DFT results

Crystal & Symmetry & System & Theory & Remark & Result & expt. \\
\hline
WC-type tantalum(IV) carbide & - & - & MACE-MPA-0 (machine-learned potential) & - & frequency of the highest optical mode at Γ in the computed cell 516.2 cm-1 & - \\
Zr2NbN3 & P-3m1 & (10-10) surface, 11.0 Å film & optB88-vdW & - & density of states within about 0.2 eV of the Fermi energy 0.455 states/eV per atom & - \\
SrScSi4 & I-4m2 & (100) surface, 4.2 Å film & LDA & doubtful: it includes the strain energy of another functional's geometry & surface energy per unit area 0.99 J m⁻² & - \\
trigonal elemental sulfur & #152 & - & PBE+D3(BJ) & - & average volume per atom 23.8 Å³ per atom & S (Fddd): volume = 25.76 Å³/atom (298 K, diffraction) \\
hexagonal ordered Sc$_{0.625}$Al$_{0.375}$N & #187 & substitutional C on the N site (site 1 of 5), dopant: C, 12.5% & r²SCAN & - & total spin magnetic moment of the cell 1 Bohr magnetons; highest spin magnetic moment among all atomic sites 0.356 Bohr magnetons & - \\
Sc3In2N5 & Immm & (010) surface, 9.1 Å film & r²SCAN & - & surface energy per unit area 1.14 J m⁻² & - \\
orthorhombic GaIn$_2$P$_3$ & #44 & - & GGA-PBEsol & - & computed largest energy gap near the Fermi level 0.808 eV; computed ε(lowest unoccupied) − ε(highest occupied) 0.808 eV & - \\
magnesium monoxide & - & (110) face, film thickness 8.9 Å & HSE06@PBE & - & ionization energy 6.00 eV & MgO (Fm-3m): ionisation energy = 6.7 eV (MIES) \\
tetragonal lanthanum orthoniobate & - & - & GGA-PBEsol & - & computed direct gap E$_g$,dir 4.161 eV & LaNbO4 (monoclinic fergusonite, C2/c): band gap = 4.35 eV (powder, UV-vis diffuse reflectance) \\
ScTe2Sb3Se & R3m & (11-20) surface, 10.4 Å film & GGA-PBE & - & ⟨d$_{NN}$⟩ 2.784 angstrom; film thickness (nucleus to nucleus) 10.82 angstrom; smallest interatomic separation 2.574 angstrom & - \\
tetragonal zirconium(IV) oxide & #137 & (100) face, film thickness 8.9 Å & PET-OMat-S+D3(BJ) (machine-learned potential) & - & surface energy per unit area 1.77 J m⁻² & ZrO2 (tetragonal, P42/nmc): mean surface energy = 0.9 J/m² (powder, nanostructure, surface enthalpy, nanocrystalline, area from XRD crystallite size, oxide melt solution calorimetry) \\
tetragonal Al$_2$NiPt & #139 & (100) face, film thickness 10.4 Å & GGA-PBEsol & - & density of states within about 0.2 eV of the Fermi energy 0.408 states/eV per atom & - \\
orthorhombic NiPd & #59 & (100) face, film thickness 6.7 Å & vdW-DF-cx & - & work function 4.35 eV & - \\
orthorhombic ordered In$_{0.6}$Ga$_{0.4}$P$_{0.6}$As$_{0.4}$ & #44 & (010) face, film thickness 8.1 Å & r²SCAN & - & ionization energy 5.20 eV & - \\
Ta2Si3C5 & I-4m2 & N substituting for C (site 2 of 3), 20% N & GGA-PBEsol & - & unit cell dimension a 3.118 angstrom; length of lattice vector c 23.88 angstrom; doped-site bond distance d$_{avg}$, averaged over the 4 nearest neighbours 2.020 angstrom; change in average atomic volume -2.096 % & - \\
TaSi & P63/mmc & (0001) surface, 14.8 Å film & LDA & - & ⟨d$_{NN}$⟩ 2.443 angstrom; film thickness (nucleus to nucleus) 13.16 angstrom; smallest interatomic separation 2.417 angstrom & - \\
orthorhombic AlTi$_2$As & #44 & (100) face, film thickness 6.9 Å & GGA-PBE & - & ⟨d$_{NN}$⟩ 2.562 angstrom; film thickness (nucleus to nucleus) 5.362 angstrom; smallest interatomic separation 2.533 angstrom & - \\
monoclinic W$_3$S$_4$Se$_2$ & #8 & - & PET-OMAD-S+D3(BJ) (machine-learned potential) & - & minimum optical phonon frequency ω$_{min}$ at the Γ point (imaginary modes negative) 102.4 cm-1 & - \\
monoclinic Al$_2$ScInO$_6$ & #14 & (010) face, film thickness 5.1 Å & GGA-PBE & - & ⟨d$_{NN}$⟩ 1.857 angstrom; film thickness (nucleus to nucleus) 4.089 angstrom; smallest interatomic separation 1.736 angstrom & - \\
trigonal platinum disulphide & #164 & free-standing 2D crystal, 3 monolayers & PBE+D3(BJ) & - & ⟨d$_{NN}$⟩ 2.389 angstrom; thickness d from the bottommost to the topmost atom 11.92 angstrom; mean interlayer distance 4.733 angstrom & - \\
demicheleite-(I) (bismuth thioiodide) & - & neutral I-on-Bi antisite defect, 24-atom cell, μ$_i$ = μ$_i$(pure element) & PBE+D3(BJ) & - & ΔE$_f$ 2.55 eV & - \\
1T-platinum(IV) selenide & #164 & free-standing 2D crystal, 3 monolayers & SCAN & doubtful: the gap is so narrow that the bands may be crossed or inverted & computed direct gap E$_g$,dir 0.899 eV & - \\
SnGe2N4 & P21/m & - & SCAN & - & electron effective mass m* 0.20 m0 & - \\
rhombohedral dithallium oxide & #166 & free-standing 2D crystal, 2 monolayers & rev-vdW-DF2 & - & computed E$_g$ 0.75 eV & - \\